First-principles data

Within r2SCAN, β-Sn2P2O7 (P-1) is found to have a shear modulus G of 14.0 GPa, a Young modulus of 33.1 GPa, a Poisson ratio (ν) of 0.18, a mass per unit volume of 3.95 g/cm^3, a bulk modulus B of 14.6 GPa and a universal anisotropy factor AU of 3.8. When Sn2P2O7 (amorphous) is measured, the density is 4.009 g/cm³ (288.6 K).
Within r2SCAN, MgFeIn4 (Pmma) is found to have a shear modulus G of 16.0 GPa, a Young modulus of 43.6 GPa, a Poisson ratio (ν) of 0.36, a mass per unit volume of 6.77 g/cm^3, a bulk modulus B of 50.6 GPa and a universal anisotropy factor AU of 2.1.
Zr₅NbRh₄ (P4/mmm, No. 123) was studied in r2SCAN, where its shear modulus G equals 34.1 GPa, its Young modulus equals 95.5 GPa, its Poisson ratio (ν) equals 0.40, its mass per unit volume equals 8.79 g/cm^3, its bulk modulus B equals 162 GPa and its universal anisotropy factor AU equals 2.6.
Within r2SCAN, Hf2Pd3Au (P4mm) is found to have a shear modulus G of 66.6 GPa, a Young modulus of 177 GPa, a Poisson ratio (ν) of 0.33, a mass per unit volume of 14.1 g/cm^3, a bulk modulus B of 175 GPa and a universal anisotropy factor AU of 0.86.
Within r2SCAN, Sc2Ge2O7 (Fd-3m) is found to have a shear modulus G of 137 GPa, a Young modulus of 344 GPa, a Poisson ratio (ν) of 0.26, a mass per unit volume of 5.20 g/cm^3, a bulk modulus B of 235 GPa and a universal anisotropy factor AU of 0.19.
Y₂AuGa (P2₁/m, No. 11) was studied in r2SCAN, where its shear modulus G equals 40.2 GPa, its Young modulus equals 103 GPa, its Poisson ratio (ν) equals 0.28, its mass per unit volume equals 7.71 g/cm^3, its bulk modulus B equals 78.9 GPa and its universal anisotropy factor AU equals 1.0.
Within r2SCAN, V₂RuIr₅ (Amm2, No. 38) is found to have a shear modulus G of 196 GPa, a Young modulus of 494 GPa, a Poisson ratio (ν) of 0.26, a mass per unit volume of 17.6 g/cm^3, a bulk modulus B of 342 GPa and a universal anisotropy factor AU of 0.11.
Within r2SCAN, CeIrIn₅ (P4/mmm, No. 123) is found to have a shear modulus G of 46.0 GPa, a Young modulus of 115 GPa, a Poisson ratio (ν) of 0.25, a mass per unit volume of 9.09 g/cm^3, a bulk modulus B of 78.4 GPa and a universal anisotropy factor AU of 0.08. In the lab, it shows a bulk modulus of 87.6 GPa (tetragonal HoCoGa5 type, powder, 295 K, high-pressure x-ray diffraction).
Sr₂ZnNi₂(PO₄)₄ (P1, No. 1) was studied in r²SCAN+U, where its shear modulus G equals 36.0 GPa, its Young modulus equals 92.8 GPa, its Poisson ratio (ν) equals 0.29, its mass per unit volume equals 4.06 g/cm^3, its bulk modulus B equals 72.1 GPa and its universal anisotropy factor AU equals 0.65.
Within r2SCAN, Sr₃Sc₂O₅Se (P4/mmm, No. 123) is found to have a shear modulus G of 42.9 GPa, a Young modulus of 111 GPa, a Poisson ratio (ν) of 0.30, a mass per unit volume of 4.65 g/cm^3, a bulk modulus B of 85.9 GPa and a universal anisotropy factor AU of 1.0.
Within r²SCAN+U, BaBi₃Fe₃TiO₁₂ (R3, No. 146) is found to have a shear modulus G of 49.4 GPa, a Young modulus of 128 GPa, a Poisson ratio (ν) of 0.30, a mass per unit volume of 7.64 g/cm^3, a bulk modulus B of 103 GPa and a universal anisotropy factor AU of 2.3.
C₃₀H₂₂Co₂N₄O₁₀ (P1̄, No. 2) was studied in r²SCAN+rVV10, where its shear modulus G equals 8.8 GPa, its Young modulus equals 23.0 GPa, its Poisson ratio (ν) equals 0.31, its mass per unit volume equals 1.86 g/cm^3, its bulk modulus B equals 18.1 GPa and its universal anisotropy factor AU equals 2.4.
Ag₃Zn₅ (Cmmm, No. 65) was studied in r2SCAN, where its shear modulus G equals 22.2 GPa, its Young modulus equals 62.1 GPa, its Poisson ratio (ν) equals 0.40, its mass per unit volume equals 8.89 g/cm^3, its bulk modulus B equals 104 GPa and its universal anisotropy factor AU equals 16.
Within r²SCAN+rVV10, C₆H₁₀O₆ (C2, No. 5) is found to have a shear modulus G of 9.1 GPa, a Young modulus of 23.4 GPa, a Poisson ratio (ν) of 0.29, a mass per unit volume of 1.56 g/cm^3, a bulk modulus B of 15.8 GPa and a universal anisotropy factor AU of 5.0.
C₁₂H₁₄N₂O (P2₁, No. 4) was studied in r²SCAN+rVV10, where its shear modulus G equals 5.5 GPa, its Young modulus equals 14.3 GPa, its Poisson ratio (ν) equals 0.30, its mass per unit volume equals 1.29 g/cm^3, its bulk modulus B equals 12.0 GPa and its universal anisotropy factor AU equals 0.73.
Within r2SCAN, SrCuO₂(O₂) (P1̄, No. 2) is found to have a shear modulus G of 25.5 GPa, a Young modulus of 67.3 GPa, a Poisson ratio (ν) of 0.32, a mass per unit volume of 4.50 g/cm^3, a bulk modulus B of 58.0 GPa and a universal anisotropy factor AU of 2.1.